Simulation summary

r2SCAN+D3(BJ) run on GaInSe₂Te (No. 156) finished: average volume per atom = 25.4 A^3/atom
LDA run on Sn₂Ni₂CuAg₃ (No. 6), +2% [001] uniaxial strain, lateral dimensions fixed (remark: doubtful: the average over energy may be far from the value at the Fermi level itself, and can even change the other way) finished: electronic density of states near the Fermi level (within about 0.2 eV) = 0.467 states/eV per atom
r2SCAN run on Al₂Ta (No. 65) finished: electronic density of states near the Fermi level (within about 0.2 eV) = 0.419 states/eV per atom
PBE run on Mn₆SiGeC₂ (No. 123) finished: magnetic moment = 0.58 μB per atom
WC run on InZnNiSb (No. 156) finished: electronic density of states near the Fermi level (within about 0.2 eV) = 0.398 states/eV per atom, average Fermi velocity = 7.660 10⁵ m/s
PBEsol run on ordered SnS₁.₂₅Se₀.₇₅ (No. 8), -3% biaxial strain parallel to (001), zero out-of-plane strain finished: calculated direct band gap = 0.323 eV [measured: unstrained SnS1.25Se0.75 (alloy, P-3m1): optical gap 1.71 eV (300 K, piezoreflectance)]
PBE run on GaIn₃SbAs₃ (No. 160), (0001) biaxial strain, ε = +0.5% finished: lattice strain Δd/d_0 of the (0001) planes = -0.260 %
PBE run on AlCu₂Ag₂ (No. 71), (100) biaxial strain, ε = +2.4% finished: electronic density of states near the Fermi level (within about 0.2 eV) = 0.270 states/eV per atom, strain energy per atom = 6.699 meV per atom, avg. in-plane stress (+ = tension) = 3.117 GPa